DFT results

When Zn5Ba2Ge3 (space group Ibam) is calculated with r2SCAN meta-GGA, the density ρ is 6.32 g cm⁻³, the decomposition energy (negative if stable) is 16 meV/atom, the cohesive energy is 2.72 eV/atom and the DOS at EF is 0.30 per eV per atom. When NdBrF2 (space group P2_1/m) (gap: G0W0) is calculated with the Bethe-Salpeter equation (on r2SCAN's bands), the BSE-calculated electron–hole binding energy of the lowest-lying spin-singlet exciton is 0.869 eV, the splitting between the lowest singlet and the lowest bright exciton is 314 meV, the E(first non-dark singlet) − E(S1) is 314 meV, the total oscillator strength per unit volume of the lowest-energy bright exciton is 0.64 per nm³, the first bright exciton's oscillator strength in its most strongly absorbed polarisation is 1.9 per nm³ and the E(S1) − E(T1) is 131.9 meV. We ran r2SCAN meta-GGA on the (011) facet of β-europium orthosilicate and found that its surface energy σ is 0.8 J m⁻². When PbBaSi2O6 (space group Cmcm) is calculated with r2SCAN meta-GGA, the formation energy per atom is -2.8 eV/atom. As measured, Y3Ni6Al2 (Im-3m) has a volume of 16.10 Å³/atom (diffraction). We ran first-order quasi-harmonic phonons in HSE06 (with r2SCAN's k-mesh correction) on Y3Ni6Al2 (space group Im-3m) and found that its V(300 K) from first-order QHA with HSE06 is 16.23 Å³/atom and its absolute ratio of negative- to positive-Grüneisen mode contributions to thermal expansion at 300 K (HSE06) is 0.00 %. We ran r2SCAN+rVV10 on the (100) facet of SnCu2Te3 (space group Imm2) and found that its surface energy σ is 0.5 J m⁻². In experiments on BaZrO3 (Pm-3m), the volume is 14.73 Å³/atom (diffraction). When cubic BaZrO3 (space group Pm-3m) is calculated with r2SCAN+rVV10, the volume is 15 Å³/atom. As measured, CuAlSe2 (I-42d) has a band gap of 2.7 eV (chalcopyrite, direct), a band gap of 2.67 eV (direct) and a density of 4.7 g/cm³ (chalcopyrite). When chalcopyrite copper aluminium diselenide (space group I-42d) is calculated with HSE06+D3, the calculated min. direct gap is 2.48 eV, the calculated fundamental gap including spin–orbit effects is 2.44 eV, the density ρ is 4.92 g cm⁻³ and the decomposition energy (negative if stable) is -49 meV/atom.